formula; space group; system; observed; method; remark; mean atomic volume [Å3/atom]
CsTe; Pbam; -; -; r²SCAN; -; 46.1
WMnB4; Immm; -; -; GGA-PBEsol; -; 8.3
cinnabar-phase cadmium(II) telluride; -; -; CdTe (F-43m): volume 34.01 Å³/atom (diffraction); BLYP; -; 33.9
La2Br4ICl; Amm2; -; -; r²SCAN; -; 33.8
half-Heusler PbPtHf; F-43m; -; -; OFR2; -; 21.8
LuSeO3F; P21/m; -; -; r²SCAN; -; 16.0
CoWZrSi2; I-4m2; (110) in-plane biaxial strain of +1.5%; -; HSE; doubtful; 15.7
AlInCu2SeS3; P1; -; -; PET-MAD-S 1.6 (machine-learned potential); -; 20.5
Sr2PbSiCl2; C2/c; -; -; GGA-PBEsol; doubtful: it relaxed to a cell whose proportions differ from the given one's by over 8%; 30.3
Ir3Ta; P63/mmc; -; Ir3Ta (Pm-3m): volume 14.70 Å³/atom (diffraction); r2SCAN+rVV10; -; 14.7
Sn7Ge6Pb3; Pm; -; -; GGA-PBEsol; -; 31.2
SnCsFBr2; P21/m; under an applied pressure of 6 GPa; -; PBEsol+D3(BJ); -; 24.2